Calculated properties

1. Na5LiBi2 [P-4m2]: r2SCAN+rVV10 average volume per atom 26 Å^3/atom
2. GdMg3Rh3 [R3c]: DFT (PBE) average volume per atom 18 Å^3/atom
3. MgVO2 [R-3m]: HSE06 hybrid DFT average volume per atom 10 Å^3/atom
4. K2MoBr2Cl4 [I4/m]: r2SCAN+U+rVV10 average volume per atom 28 Å^3/atom
5. MnSn3S4 [Pmn2_1]: r2SCAN meta-GGA average volume per atom 25 Å^3/atom
6. Ba5GeO3 [C2/c], NM calculation: r2SCAN meta-GGA average volume per atom 29 Å^3/atom
7. CoMnIn2O6 [P21/c]: r2SCAN+U average volume per atom 11 Å^3/atom
8. Mg2HgTl [P63/mmc]: r2SCAN meta-GGA average volume per atom 23 Å^3/atom
9. hexagonal CsMgCl3 [P63/mmc]: DFT (PBE) average volume per atom 30 Å^3/atom
10. K2NiSb2 [Cmcm]: r2SCAN meta-GGA average volume per atom 33 Å^3/atom
11. Ca2BrCl3 [P21/m]: r2SCAN+rVV10 average volume per atom 23 Å^3/atom
12. CsNaBe2O3 [Amm2]: r2SCAN+rVV10 average volume per atom 18 Å^3/atom
13. K2CuNiCl6 [P2_1/c]: r2SCAN+rVV10 average volume per atom 22 Å^3/atom
14. Hf2RhIrBi2 [P-4m2]: r2SCAN+rVV10 average volume per atom 22 Å^3/atom
15. (C2H8N)2(Br2)Br2 [C2/m]: HSE06+D3 average volume per atom 12 Å^3/atom
16. TaCoGe [F-43m]: DFT (PBE) average volume per atom 16 Å^3/atom
17. OsBe4B [R3m]: r2SCAN meta-GGA average volume per atom 8 Å^3/atom
18. K3Ac2Ta3O12 [R3]: HSE06 hybrid DFT average volume per atom 15 Å^3/atom
19. scheelite-type CaZnF4: DFT (PBE) average volume per atom 13 Å^3/atom [experiment: volume = 13.00 Å³/atom (diffraction)]
20. MnRh4Al3 [Im-3m]: DFT (PBE) average volume per atom 14 Å^3/atom
21. K2PdS2 [Immm]: r2SCAN+rVV10 average volume per atom 24 Å^3/atom
22. MnPaF7 [Imma]: r2SCAN+U average volume per atom 20 Å^3/atom
23. rock-salt VC [Fm-3m]: r2SCAN+rVV10 average volume per atom 9 Å^3/atom [experiment: volume = 9.14 Å³/atom (diffraction)]
24. Li2MnTiO4 [C2]: r2SCAN+U average volume per atom 10 Å^3/atom
25. Mn5O8 [R-3m]: r2SCAN+U average volume per atom 11 Å^3/atom [experiment: Mn5O8 (C2/m): volume = 10.42 Å³/atom (diffraction)]
26. BaTcSbF [P4/nmm]: r2SCAN meta-GGA average volume per atom 23 Å^3/atom
27. FeIrAs4 [P2/m]: r2SCAN meta-GGA average volume per atom 16 Å^3/atom
28. LaAlSi [I4_1md]: DFT (PBE) average volume per atom 23 Å^3/atom
29. Ir3PdP [P4/nmm]: r2SCAN meta-GGA average volume per atom 14 Å^3/atom
30. YNbN2I2 [P2_1/m]: r2SCAN+D4 average volume per atom 25 Å^3/atom
31. NaNiTiCl7 [P-1]: DFT (PBE) average volume per atom 32 Å^3/atom
32. LaAuPb [P6_3/mmc]: r2SCAN meta-GGA average volume per atom 28 Å^3/atom